DFT results

formula	symmetry	functional	computed energy gap [eV]	lab value
hafnium ruthenium telluride (Hf8RuTe6)	Pmmn	r2SCAN	0.00	-
strontium calcium titanium oxide (Sr3CaTi4O12)	C2	HSE06	3.62	-
Cd4SiSe6	Cc	HSE06	1.78	band gap 1.95 eV (monoclinic)
rubidium yttrium copper sulfide (RbY2CuS4)	Cmcm	r²SCAN+rVV10	1.18	-
Sr2Zn3O5	Amm2	HSEsol	3.50	-
Li3AlH6	R-3	HSE06	4.67	-
Co4ZnGa11 intermetallic	P2/m	r²SCAN+rVV10	0.00	-
magnesium cadmium sulfide (Mg3CdS4)	P-43m	HSE06	3.83	-
Bi2O2(TeO3)	Aem2	HSE06	3.36	band gap 3.21 eV
La3BeInS7	P63	HSE06	2.58	-
Ba3La2(CO3)5F2	C2/m	HSE06	6.39	-
potassium zinc phosphate	Pna2_1	HSE06	6.12	-